| compound | symmetry | method | remark | result | lab value |
|---|---|---|---|---|---|
| Ca2Mn3O8 | C2/m | Boltzmann equation in the hybrid HSE06 | without scattering by spins | ratio of the lattice thermal conductivity in HSE06 at 300 K in the best direction to that in the worst 1.76; lattice thermal conductivity in HSE06 at 300 K in the worst direction 12.01 W/(m K); mean lattice thermal conductivity at 300 K by the Boltzmann equation in HSE06 17.07 W/(m K) | - |
| Mg3Se2S | Cc | Boltzmann equation in the hybrid HSE06 | - | ratio of the lattice thermal conductivity in HSE06 at 300 K in the best direction to that in the worst 1.22; lattice thermal conductivity in HSE06 at 300 K in the worst direction 11.03 W/(m K); mean width of the phonons, as a share of their frequency, in HSE06 at 300 K 0.8 %; mean lattice thermal conductivity at 300 K by the Boltzmann equation in HSE06 12.30 W/(m K) | - |
| Mg2CdSe3 | Cc | Boltzmann equation in the hybrid HSE06 | - | ratio of the lattice thermal conductivity in HSE06 at 300 K in the best direction to that in the worst 1.19; lattice thermal conductivity in HSE06 at 300 K in the worst direction 5.68 W/(m K); mean width of the phonons, as a share of their frequency, in HSE06 at 300 K 0.9 %; mean lattice thermal conductivity at 300 K by the Boltzmann equation in HSE06 6.15 W/(m K) | - |
| samarium(III) telluride | Pnma | Boltzmann equation in the hybrid HSE06 | k-mesh untested | ratio of the lattice thermal conductivity in HSE06 at 300 K in the best direction to that in the worst 1.64; lattice thermal conductivity in HSE06 at 300 K in the worst direction 1.35 W/(m K); mean lattice thermal conductivity at 300 K by the Boltzmann equation in HSE06 1.70 W/(m K) | - |
| AlVO3 | R-3 | Boltzmann equation in the hybrid HSE06 | without scattering by spins | ratio of the lattice thermal conductivity in HSE06 at 300 K in the best direction to that in the worst 1.08; lattice thermal conductivity in HSE06 at 300 K in the worst direction 21.02 W/(m K); mean lattice thermal conductivity at 300 K by the Boltzmann equation in HSE06 21.60 W/(m K) | - |
| monoclinic manganese metagermanate | - | Boltzmann equation in the hybrid HSE06 | without scattering by spins | ratio of the lattice thermal conductivity in HSE06 at 300 K in the best direction to that in the worst 1.99; lattice thermal conductivity in HSE06 at 300 K in the worst direction 3.22 W/(m K); mean lattice thermal conductivity at 300 K by the Boltzmann equation in HSE06 4.37 W/(m K) | - |
| MgZn2Se3 | Cc | Boltzmann equation in the hybrid HSE06 | - | ratio of the lattice thermal conductivity in HSE06 at 300 K in the best direction to that in the worst 1.14; lattice thermal conductivity in HSE06 at 300 K in the worst direction 10.69 W/(m K); mean width of the phonons, as a share of their frequency, in HSE06 at 300 K 0.8 %; mean lattice thermal conductivity at 300 K by the Boltzmann equation in HSE06 11.41 W/(m K) | MgZn2Se3 (alloy, P63mc): thermal conductivity = 2.287 W/(m K) (295 K, photopyroelectric calorimetry) |
| CuZn2V2O8 | P-1 | Boltzmann equation in the hybrid HSE06 | without scattering by spins | ratio of the lattice thermal conductivity in HSE06 at 300 K in the best direction to that in the worst 1.97; lattice thermal conductivity in HSE06 at 300 K in the worst direction 3.62 W/(m K); mean lattice thermal conductivity at 300 K by the Boltzmann equation in HSE06 5.52 W/(m K) | - |